| Compound | Symmetry | System | measured | Theory | Remark | Result |
|---|---|---|---|---|---|---|
| SiC | P3m1, trigonal | under biaxial strain of -1% in the (11-20) plane | unstrained SiC (cubic, F-43m): smallest direct gap = 6.0 eV (300 K) | evGW0@r2SCAN | - | calculated lowest direct bandgap 4.035 eV |
| Rh₄NiCu₅ | P3m1, trigonal | - | - | PBEsol | - | spin polarization near the Fermi level -13.42 %; maximum atom-resolved spin moment 0.641 Bohr magnetons |
| CsVI₆ | F-43m, cubic | - | - | r2SCAN | - | volume 44.8 A^3/atom |
| FeMn | Pm-3m, cubic | - | - | r2SCAN | - | average DOS within approximately ±0.2 eV of the Fermi level 0.869 states/eV per atom; ⟨v_F⟩ 3.029 10⁵ m/s; spin polarization near the Fermi level 91.21 %; maximum atom-resolved spin moment 3.286 Bohr magnetons |
| CrPt3 | P63/mmc | spins parallel | CrPt3 (Pm-3m): ordered moment = 2.22 μB (for Cr, 300 K, ordered alloy) | OFR2 | - | maximum atom-resolved spin moment 2.809 Bohr magnetons |
| RuCo₃Ni₂ | Amm2, orthorhombic | - | - | SevenNet-0 (machine-learned potential) | - | volume 11.4 A^3/atom |
| Ga4AlBAs6 | P3m1 | - | - | GFN1-xTB (tight binding) | - | modulus of rigidity (Hill average) 31.20 GPa; isotropic Young's modulus in the Voigt–Reuss–Hill (VRH) scheme 81.16 GPa; stiffness matrix element C11 111.0 GPa; stiffness matrix element C12 50.03 GPa; stiffness matrix element C13 38.85 GPa; stiffness matrix element C33 133.3 GPa |
| C4H4Cl2 | P-1 | - | - | r2SCAN+D3(BJ) | - | calculated E_g 2.74 eV |
| CeNbO₄ | C2/c, monoclinic | - | - | PBEsol | - | net spin moment 0.17 Bohr magnetons per atom |
| Hf₄Ga₂S | C2/m, monoclinic | - | - | PBEsol | - | average DOS within approximately ±0.2 eV of the Fermi level 0.590 states/eV per atom |
| ErTi₃N₄ | P6₃/mmc, hexagonal | - | - | PBEsol | - | mass density 7.499 g/cc; mean NN distance 2.129 angstrom; cell parameter a 3.039 angstrom; lattice parameter c 20.32 angstrom; average Er-site bond length (6 nearest neighbors) 2.336 angstrom |
| Cd2Al2SiGeO8F2 | C2 | -0.8% uniaxial strain along [010] | - | DSH | - | calculated E_g 6.28 eV |
| Sn₂Zn₂SeTe₃ | P3m1, trigonal | - | - | vdW-DF-C09 | - | average electron effective mass 0.45 m_e |
| L12 Ni₃In | - | ferromagnetic (111) planes stacked antiferromagnetically | - | LDA | doubtful: it includes the strain energy of another functional's geometry | total energy minus that of the run with ferromagnetic starting moments 1.24 meV per Ni atom |
| Ba₂Ag₄CuGe₃ | P-4m2, tetragonal | - | - | mBEEF | - | R(589 nm) 54.16 %; refractive index at 589 nm 2.243; extinction coefficient at 589 nm 3.009; refractive index at 193 nm 1.164; extinction coefficient at 193 nm 1.739 |
| YPtP | P-6m2 | - | - | HSE06 | - | average DOS within approximately ±0.2 eV of the Fermi level 0.259 states/eV per atom; ⟨v_F⟩ 7.295 10⁵ m/s |
| Zr₄HfCrN₆ | C2/m, monoclinic | - | - | MACE-MPA-0 (machine-learned potential) | - | bulk modulus K 163 GPa |
| scheelite-type PbWO₄ | I4₁/a, tetragonal | - | optical gap = 4.2 eV (room-temperature reflectance maximum) | LDA | - | calculated E_g 3.27 eV |
| RhPt₃ | Pmmn, orthorhombic | - | - | PBEsol+DMFT | - | calculated E_g 0.00 eV |
| Ca3V2O6 | R-3c | - | - | MACE-MPA-0 (machine-learned potential) | - | volume 12.3 A^3/atom |
| MgAl2B6 | P6/mmm | - | - | HSE06 | - | frequency of the lowest Γ-point optical mode (negative values denote imaginary frequencies) 249.8 cm^-1 |
| TiFe₂Cd | P4/mmm, tetragonal | - | - | MS1 | doubtful | volume 15.0 A^3/atom |
| AgCu | R-3m, rhombohedral | - | - | r2SCAN+rVV10 | - | average DOS within approximately ±0.2 eV of the Fermi level 0.273 states/eV per atom; ⟨v_F⟩ 12.80 10⁵ m/s |
| antifluorite Mg₂Pb | - | - | volume = 26.62 Å³/atom (diffraction) | vdW-DF-cx | - | volume 27.3 A^3/atom |